Computed values

Compound & Space group & System & Theory & Remark & Volume [Å^3/atom] & experimental value \\
\hline
hcp Ru & P63/mmc & - & LDA & - & 13.0 & volume = 13.57 Å³/atom (diffraction) \\
tetragonal Ag$_{3}$Ti$_{2}$ & P4/nmm & - & PET-OMat-S (machine-learned potential) & - & 17.2 & - \\
Ba2LuO3F & P4/nmm & - & PBEsol & - & 17.7 & - \\
Ti2TaV3C4 & P-3m1 & at 16 GPa & HISS & doubtful: the cell isn't fully relaxed & 10.6 & - \\